First-principles data

Zr₄PdAu (P4/mmm, #123) by r2SCAN+SOC → formation energy -0.5 eV/atom
CdMg2S2Se (Cmc21) by EV93 → electron effective mass 0.28 m_e
Mg2Sc2Rh3 (R-3m) by HSE06 → density of states within about 0.2 eV of the Fermi level 0.325 states/eV per atom
LiCdPSe₄ (I4̄, #82) by BEEF-vdW (remark: without LO-TO splitting) → highest zone-center phonon 408 cm-1
WMoSn (I4/mmm), +1% biaxial strain in the (001) plane by PBEsol → volume 19 Å³/atom
Y3Ag2 (Cmmm) by PBEsol → lowest optical phonon at the zone centre (negative if imaginary) 73.33 cm⁻¹
VMo (Fd3̄m, #227) by LDA → formation energy -0.1 eV/atom
MgNi₃B (Pm3̄m, #221) by r2SCAN → formation energy -0.2 eV/atom
Sr₂Au₄ZnAgAl₄ (C2/m, #12), external pressure of 2 GPa by r2SCAN (remark: without LO-TO splitting) → highest zone-center phonon 311 cm-1
CaThF6 (Fm-3m) by PET-MAD-S 1.6 (machine-learned potential) → lowest optical phonon at the zone centre (negative if imaginary) -40.80 cm⁻¹
SrAgSn (P6₃/mmc, #194), lattice parameters set to BaAgSn values by optB86b-vdW → density of states within about 0.2 eV of the Fermi level 0.954 states/eV per atom
NaIrTe₂ (P3̄m1, #164) by LDA (VWN) → calculated band gap 0.5 eV
Mg₂NiO₃ (Immm, #71), uniaxially strained by -1% along [100] by PBE0-1/3 → calculated band gap 7.3 eV
Hf₂CoZnGe₂ (P3m1, #156) by MACE-MPA-0 (machine-learned potential) → bulk modulus 140 GPa
Hf₃ZrPd₆Ag₂ (I4mm, #107) by HSEsol → calculated band gap 0.0 eV
MgLaPd₂ (R3̄m, #166) by PBEsol → volume 21 Å³/atom
Zr₃CuAu₅Al₃ (Imm2, #44) by r2SCAN → density of states within about 0.4 eV of the Fermi level 0.285 states/eV per atom
GaAlBiSb (Cc, #9) by PBEsol → formation energy 0.0 eV/atom
Mg3Cd3Se2Te4 (P3m1), -1% biaxial strain in the (0001) plane by RS-DDH → calculated band gap 1.9 eV
In₂Ga₃BAs₆ (Pmm2, #25) by PET-OMat-S (machine-learned potential) → lowest optical phonon at the zone centre (negative if imaginary) 39.99 cm⁻¹, mean lattice thermal conductivity at 300 K 8.378 W/(m K), mean lattice thermal conductivity at 300 K with a single isotope of each element 8.445 W/(m K)
Ti₂AuC (R3̄m, #166) by PBEsol → density of states within about 0.2 eV of the Fermi level 0.841 states/eV per atom, mean Fermi velocity 2.453 10⁵ m/s, shear modulus (Hill average) 65.71 GPa, Young's modulus (Hill average) 175.3 GPa, elastic constant C11 280.8 GPa, elastic constant C12 119.8 GPa
GaAl₂BAs₄ (Pmm2, #25) by PBEsol → calculated band gap 0.6 eV
InAl₂PAs₂ (I4̄m2, #119), external pressure of 2 GPa by DSH → calculated smallest direct gap 2.187 eV
CdHg2Zn2Se5 (I-4m2) by Stillinger-Weber (force field) → shear modulus (Hill average) 24.21 GPa, Young's modulus (Hill average) 63.67 GPa, elastic constant C11 98.62 GPa, elastic constant C12 33.86 GPa, elastic constant C13 42.84 GPa, elastic constant C33 80.92 GPa
MnFeZn₄ (P4/mmm, #123) by WC → magnetic moment 0.8 μB/atom
BaRh₂GeAs (I4mm, #107), (001) in-plane biaxial strain of +3% by PBEsol+DMFT → calculated band gap 0.0 eV
Mg3Sr (Fm-3m) by vdW-DF → formation energy -0.1 eV/atom
Mg₃La₂ (C2/m, #12) by HISS (remark: doubtful: the cells may differ in a second way, such as a distortion that only some of them made, so their differences needn't come from the stated change) → volume 30 Å³/atom
Ti₄O (Pm3̄m, #221) by MACE-MPA-0 (machine-learned potential) (remark: without LO-TO splitting) → highest zone-center phonon 381 cm-1
MgTiAuAg (F-43m) by HSE06 → calculated band gap 0.0 eV
K₃VO₄ (I4̄2m, #121), (001) in-plane biaxial strain of +2% by r2SCAN → lattice constant a 5.707 Å, lattice constant c 9.945 Å, density 2.381 g/cm³, mean distance to the nearest neighbour 2.073 Å, shortest distance from O to its first shell of neighbours 1.721 Å, longest distance from O to its first shell of neighbours 1.721 Å [expt.: unstrained K3VO4 (I-42m): a = 5.93, c = 8.11 Å (diffraction)]
Y₃AlN₄ (R3m, #160), lattice parameters set to In₃AlN₄ values by MACE-MPA-0 (machine-learned potential) → lowest optical phonon at the zone centre (negative if imaginary) -34.19 cm⁻¹